Computed values

r²SCAN gives cubic double perovskite Sr2MgTeO6 a net magnetic moment of 0.00 μB per atom.
Measurements on CrNiP (Pnma) find a net moment of 0.272 μB/atom (with 9.7% by weight of a second CrNiP phase, at 4.2 K, from an Arrott plot of magnetisation, on a polycrystal). r²SCAN predicts that CrNiP (space group P-62m) has a net magnetic moment of 1.01 μB per atom.
r²SCAN gives Lu2NiSi3 (space group C2221) a net magnetic moment of 0.00 μB per atom.
r²SCAN gives SrIr2 (space group P63/mmc) a net magnetic moment of 0.00 μB per atom.